First-principles data

Formula & Space group & Method & Result & experiment \\
\hline
SrMg2AuSi & I4mm & DFT (r2SCAN) & unscreened Drude ħω_p 4.67 eV; lowest of the three principal unscreened plasma energies 3.89 eV; lowest plasmon frequency 11.51 eV; fraction of incident sunlight absorbed by an opaque specimen 46 %; visible light transmittance of a 10 nm film 21 %; spectral width of the hyperbolic regime 0.00 eV & - \\
Ni3B & P21/m & DFT (r2SCAN) & unscreened Drude ħω_p 4.42 eV; lowest of the three principal unscreened plasma energies 3.95 eV; lowest plasmon frequency 15.73 eV; plasmonic FOM (−Re ε/Im ε) at 633 nm 0.58; fraction of incident sunlight absorbed by an opaque specimen 36 %; visible light transmittance of a 10 nm film 32 % & - \\
Sc$_3$Zn & Immm & DFT (r2SCAN) & unscreened Drude ħω_p 2.88 eV; lowest of the three principal unscreened plasma energies 2.36 eV; lowest plasmon frequency 13.08 eV; plasmonic FOM (−Re ε/Im ε) at 633 nm 0.04; fraction of incident sunlight absorbed by an opaque specimen 45 %; visible light transmittance of a 10 nm film 28 % & - \\
AgIn2Sn & P-3m1 & DFT (r2SCAN) & unscreened Drude ħω_p 7.45 eV; lowest of the three principal unscreened plasma energies 7.15 eV; lowest plasmon frequency 11.21 eV; plasmonic FOM (−Re ε/Im ε) at 633 nm 1.7; fraction of incident sunlight absorbed by an opaque specimen 17 %; visible light transmittance of a 10 nm film 21 % & - \\
La$_3$Cu$_4$Ga$_2$ & C2/m & DFT (r2SCAN) & unscreened Drude ħω_p 3.26 eV; lowest of the three principal unscreened plasma energies 2.81 eV; lowest plasmon frequency 12.36 eV; plasmonic FOM (−Re ε/Im ε) at 633 nm 0.51; fraction of incident sunlight absorbed by an opaque specimen 37 %; visible light transmittance of a 10 nm film 30 % & - \\
Mg$_6$RhIr$_2$ & P-3m1 & DFT (r2SCAN) & unscreened Drude ħω_p 4.84 eV; lowest of the three principal unscreened plasma energies 4.15 eV; lowest plasmon frequency 14.45 eV; plasmonic FOM (−Re ε/Im ε) at 633 nm 0.33; fraction of incident sunlight absorbed by an opaque specimen 39 %; visible light transmittance of a 10 nm film 29 % & - \\
CaPd$_8$Pt$_4$ & I4/mmm & DFT (r2SCAN) & unscreened Drude ħω_p 3.99 eV; lowest of the three principal unscreened plasma energies 3.47 eV; lowest plasmon frequency 7.87 eV; plasmonic FOM (−Re ε/Im ε) at 633 nm 0.66; fraction of incident sunlight absorbed by an opaque specimen 29 %; visible light transmittance of a 10 nm film 24 % & - \\
Ca$_3$Mg$_9$Zn$_2$ & Immm & DFT (r2SCAN) & unscreened Drude ħω_p 5.15 eV; lowest of the three principal unscreened plasma energies 4.49 eV; lowest plasmon frequency 10.45 eV; plasmonic FOM (−Re ε/Im ε) at 633 nm 1.6; fraction of incident sunlight absorbed by an opaque specimen 20 %; visible light transmittance of a 10 nm film 35 % & - \\
Zr$_2$Ir$_3$Si & R-3m & DFT (r2SCAN) & unscreened Drude ħω_p 4.50 eV; lowest of the three principal unscreened plasma energies 3.83 eV; lowest plasmon frequency 20.40 eV; fraction of incident sunlight absorbed by an opaque specimen 41 %; visible light transmittance of a 10 nm film 21 %; spectral width of the hyperbolic regime 0.00 eV & - \\
B20 NiSi & P2$_1$3 & DFT (r2SCAN) & unscreened Drude ħω_p 2.93 eV; lowest plasmon frequency 21.37 eV; plasmonic FOM (−Re ε/Im ε) at 633 nm 0.21; fraction of incident sunlight absorbed by an opaque specimen 41 %; visible light transmittance of a 10 nm film 23 %; average interband contribution to Im(ε) in the 800–2500 nm range 43 & NiSi (Pnma): plasma energy 3.8 eV (Drude fit to optical constants) \\
PtCu3 & I4/mmm & DFT (r2SCAN) & unscreened Drude ħω_p 5.52 eV; lowest of the three principal unscreened plasma energies 5.35 eV; plasmonic FOM (−Re ε/Im ε) at 633 nm 0.62; fraction of incident sunlight absorbed by an opaque specimen 31 %; visible light transmittance of a 10 nm film 25 %; spectral width of the hyperbolic regime 0.00 eV & - \\
HfPd$_8$Sn$_2$ & C2/m & DFT (r2SCAN) & unscreened Drude ħω_p 3.52 eV; lowest of the three principal unscreened plasma energies 3.14 eV; fraction of incident sunlight absorbed by an opaque specimen 41 %; visible light transmittance of a 10 nm film 23 %; spectral width of the hyperbolic regime 0.00 eV; average interband contribution to Im(ε) in the 800–2500 nm range 44 & - \\
La$_3$Al$_9$Ge$_2$ & Immm & DFT (r2SCAN) & unscreened Drude ħω_p 4.35 eV; lowest of the three principal unscreened plasma energies 3.58 eV; lowest plasmon frequency 13.85 eV; plasmonic FOM (−Re ε/Im ε) at 633 nm 0.36; fraction of incident sunlight absorbed by an opaque specimen 31 %; visible light transmittance of a 10 nm film 16 % & - \\
BaLaPt$_2$Sb$_2$ & P-3m1 & r2SCAN+rVV10 & unscreened Drude ħω_p 3.34 eV; lowest of the three principal unscreened plasma energies 0.48 eV; lowest plasmon frequency 11.76 eV; fraction of incident sunlight absorbed by an opaque specimen 54 %; visible light transmittance of a 10 nm film 49 %; spectral width of the hyperbolic regime 0.23 eV & - \\
Sc$_5$HfSb$_6$ & C2/m & r2SCAN+rVV10 & unscreened Drude ħω_p 3.34 eV; lowest plasmon frequency 16.11 eV; fraction of incident sunlight absorbed by an opaque specimen 56 %; visible light transmittance of a 10 nm film 28 %; spectral width of the hyperbolic regime 0.00 eV; average interband contribution to Im(ε) in the 800–2500 nm range 11 & - \\
LaPdPtGe2 & P4/nmm & DFT (r2SCAN) & unscreened Drude ħω_p 4.40 eV; lowest of the three principal unscreened plasma energies 2.18 eV; lowest plasmon frequency 13.09 eV; plasmonic FOM (−Re ε/Im ε) at 633 nm 0.29; fraction of incident sunlight absorbed by an opaque specimen 42 %; visible light transmittance of a 10 nm film 39 % & - \\
Sr$_3$Cu$_2$Sn$_7$ & Cmmm & DFT (r2SCAN) & unscreened Drude ħω_p 3.77 eV; lowest of the three principal unscreened plasma energies 2.56 eV; lowest plasmon frequency 12.19 eV; plasmonic FOM (−Re ε/Im ε) at 633 nm 0.43; fraction of incident sunlight absorbed by an opaque specimen 34 %; visible light transmittance of a 10 nm film 27 % & - \\
DyPdPb & P-62m & DFT (r2SCAN) & unscreened Drude ħω_p 3.10 eV; lowest of the three principal unscreened plasma energies 1.76 eV; lowest plasmon frequency 13.23 eV; plasmonic FOM (−Re ε/Im ε) at 633 nm 0.05; fraction of incident sunlight absorbed by an opaque specimen 44 %; visible light transmittance of a 10 nm film 27 % & - \\
LaNi$_2$Cu & R3m & DFT (r2SCAN) & unscreened Drude ħω_p 4.12 eV; lowest of the three principal unscreened plasma energies 3.00 eV; lowest plasmon frequency 8.91 eV; fraction of incident sunlight absorbed by an opaque specimen 41 %; visible light transmittance of a 10 nm film 24 %; spectral width of the hyperbolic regime 0.00 eV & - \\
Mg2VNi9 & P4/mmm & DFT (r2SCAN) & unscreened Drude ħω_p 2.94 eV; lowest of the three principal unscreened plasma energies 2.34 eV; lowest plasmon frequency 10.64 eV; plasmonic FOM (−Re ε/Im ε) at 633 nm 0.47; fraction of incident sunlight absorbed by an opaque specimen 31 %; visible light transmittance of a 10 nm film 15 % & - \\
HfZrBi4 & I422 & r2SCAN+rVV10 & unscreened Drude ħω_p 2.26 eV; lowest of the three principal unscreened plasma energies 2.00 eV; lowest plasmon frequency 16.81 eV; fraction of incident sunlight absorbed by an opaque specimen 43 %; visible light transmittance of a 10 nm film 14 %; spectral width of the hyperbolic regime 0.00 eV & - \\
SrNi$_2$Si$_2$N & I4/mmm & DFT (r2SCAN) & unscreened Drude ħω_p 3.91 eV; lowest of the three principal unscreened plasma energies 2.64 eV; lowest plasmon frequency 16.33 eV; plasmonic FOM (−Re ε/Im ε) at 633 nm 0.13; fraction of incident sunlight absorbed by an opaque specimen 47 %; visible light transmittance of a 10 nm film 51 % & - \\
CaMg8Pd4 & I4/mmm & DFT (r2SCAN) & unscreened Drude ħω_p 5.48 eV; lowest of the three principal unscreened plasma energies 4.27 eV; lowest plasmon frequency 10.30 eV; plasmonic FOM (−Re ε/Im ε) at 633 nm 1.2; fraction of incident sunlight absorbed by an opaque specimen 24 %; visible light transmittance of a 10 nm film 38 % & - \\
PtGaAl$_4$ & I4$_1$/amd & DFT (r2SCAN) & unscreened Drude ħω_p 5.66 eV; lowest of the three principal unscreened plasma energies 5.58 eV; lowest plasmon frequency 16.28 eV; fraction of incident sunlight absorbed by an opaque specimen 43 %; visible light transmittance of a 10 nm film 22 %; spectral width of the hyperbolic regime 0.00 eV & - \\